DFT results

Q: What does PBE give for TiAgAl2 (110) [P4/mmm] (10.2-Å-thick slab)?
A: The E_vac − EF is 4.28 eV.

Q: What does PBEsol give for a (10-10)-oriented film of cadmium(II) selenide (~15 Å thick, outermost Se replaced by Te)?
A: The nearest-neighbor distance averaged over all atoms is 2.640 Å, the z_max − z_min of the atomic positions is 13.55 Å and the dNN between a substituted site and the rest of the film is 2.689 Å.

Q: What does PBEsol give for titanium(IV) oxide (001) [Pnma] (18.0-Å-thick slab)?
A: The nearest-neighbor distance averaged over all atoms is 1.833 Å, the slab thickness between the outermost nuclei is 16.81 Å and the shortest interatomic distance is 1.774 Å.

Q: What does PBE give for the neutral point defect O_i in NiAs-type SnCu (in the copper-rich limit, using a cell of 32 atoms) (remark: doubtful: it includes the strain energy of another functional's geometry)?
A: The formation enthalpy is 0.34 eV.

Task: estimate the PBEsol result for LiMgAs (100) [P4/nmm] (9.8-Å-thick slab).
Answer: E_vac − EF 3.76 eV

Q: What does PBEsol give for the neutral point defect V_O (next to 1 In, 1 Nb and 1 Sc) in ScInNb2O8 [P2] (24-atom supercell, elemental reference states)?
A: The formation enthalpy is 5.20 eV.

Task: estimate the optB88-vdW result for As substituting for Se in MoSeTe [P-6m2] (under -0.75% of biaxial strain in the (0001) plane, 12.5% As).
Answer: computed widest DOS gap near the Fermi level EF 0.449 eV and computed energy gap between occupied and unoccupied states 0.000 eV

Task: estimate the PBEsol result for the point defect Mn_Mg (4-fold site) in Mg2AuZnSn2 [R3m] (substituted fraction x = 1/8).
Answer: average DOS within approximately ±0.4 eV of the Fermi level 0.290 states/eV per atom, spin polarisation near the Fermi level 10.18 %, net spin magnetisation per cell 3.76 μB and maximum spin magnetic moment on a single atom 3.840 μB

Q: What does PET-OMat-S (machine-learned potential) give for the point defect Bi_As (site 2 of 3) in Ga5AlP3As3 [Pm] (substituted fraction x = 1/6)?
A: The substitution energy is 1.53 eV.

Q: What does PBEsol give for Al substituting for Zn (site 1 of 2) in CdZn2Te3 [P63mc] (1 in 12) (remark: doubtful)?
A: The substitution energy is 0.91 eV.

Q: What does BLYP give for Mg substituting for Li in hcp Li [P63/mmc] (1 in 48)?
A: The average DOS within approximately ±0.4 eV of the Fermi level is 0.461 states/eV per atom.

Task: estimate the PBE+D3(BJ) result for a two-dimensional crystal of WMoS2Se2 [Cm] (2 monolayers) (remark: doubtful).
Answer: me* 0.80 m_0

Task: estimate the LDA result for the neutral point defect N_i in C15 SrIr2 (in the strontium-rich limit, using a cell of 24 atoms) (remark: doubtful: it includes the strain energy of another functional's geometry).
Answer: formation enthalpy -1.31 eV

Task: estimate the PBEsol result for the point defect P_O (site 2 of 6) in MgCdZn6O8 [Cm] (substituted fraction x = 1/16).
Answer: cell parameter a 10.62 Å, lattice parameter b 6.548 Å, cell parameter along the c axis 7.855 Å, mean dopant-site bond length (CN = 4) 2.350 Å and volume change per atom 3.111 %

Q: What does PBE give for a (001)-oriented film of elemental ruthenium (~10 Å thick, outermost Ru replaced by Mo)?
A: The E_vac − EF is 4.73 eV.

Task: estimate the PBE+D3(BJ) result for a sheet of CdCl2 [R-3m] (2 layers).
Answer: cleaving energy 0.20 J m⁻²

When undoped MgO (rock salt, Fm-3m) is measured, the band gap is 7.83 eV.
Q: What does PBE+D3(BJ) give for the neutral point defect Cu_i in B4 magnesium monoxide (36-site supercell)?
A: The computed widest DOS gap near the Fermi level EF is 1.527 eV and the computed energy gap between occupied and unoccupied states is 0.000 eV.

Q: What does PBEsol give for InPbTe2 (110) [P4/mmm] (12.6-Å-thick slab)?
A: The nearest-neighbor distance averaged over all atoms is 3.053 Å, the slab thickness between the outermost nuclei is 9.838 Å and the shortest interatomic distance is 2.975 Å.

Q: What does PBE give for YSc2AlN4 (11-20) [R3m] (7.9-Å-thick slab) (remark: doubtful: it includes the strain energy of another functional's geometry)?
A: The E_surf is 2.22 J m⁻².

Task: estimate the PBEsol result for GdAl2GaO6 [Cm].
Answer: net magnetic moment μ 0.70 μB/atom

Task: estimate the MS2 result for a two-dimensional crystal of Ga8Se5Te3.
Answer: me* 0.20 m_0

Q: What does PET-OMAD-S (machine-learned potential) give for Ba2IrO4 [I4/mmm]?
A: The volume is 15.0 Å3/atom.

Q: What does LDA give for Ca4SiI2Br2 [P-42m] (remark: doubtful: the gap is so narrow that the bands may be inverted)?
A: The directional harmonic mean hole mass ⟨1/mh*⟩⁻¹ is 0.477 m_0.

Task: estimate the PBE+D3(BJ) result for the point defect Sb_Si (8-fold site) in LaMg4Si3 [P4/mmm] (substituted fraction x = 1/12) (remark: doubtful: it includes the strain energy of another functional's geometry).
Answer: substitution energy 0.07 eV

Task: estimate the PBE result for fcc cobalt metal (111) (10.0-Å-thick slab) (remark: doubtful).
Answer: average DOS within approximately ±0.2 eV of the Fermi level 2.559 states/eV per atom

Task: estimate the PBE result for the neutral point defect V_Te in a sheet of B2S2Te (35-atom supercell, elemental reference states).
Answer: formation enthalpy 0.16 eV

Q: What does PBEsol give for BaNi2As2 [C2/m]?
A: The shortest interatomic distance is 2.319 Å.

Q: What does HSE06@PBE give for Cd3ZnS4 [P3m1]?
A: The computed widest DOS gap near the Fermi level EF is 2.235 eV and the computed energy gap between occupied and unoccupied states is 2.235 eV.

Q: What does PBEsol give for SnSi3 (100) [Pmma] (film thickness: 7.9 Å, termination: H)?
A: The CBM depth below vacuum is 3.77 eV.

Q: What does Tersoff (force field) give for carborundum [Cm]?
A: The mixing energy relative to Si and C in the C2/m structure is -407.9 meV atom⁻¹.

Task: estimate the SCAN result for the point defect Al_Si (site 3 of 6) in WSi3C4 [P3m1] (x_Al = 16.7%).
Answer: average DOS within approximately ±0.4 eV of the Fermi level 0.264 states/eV per atom

Task: estimate the PBE result for the (100) surface of vanadium(IV) oxide(R) (11.3-Å-thick slab).
Answer: average DOS within approximately ±0.2 eV of the Fermi level 0.651 states/eV per atom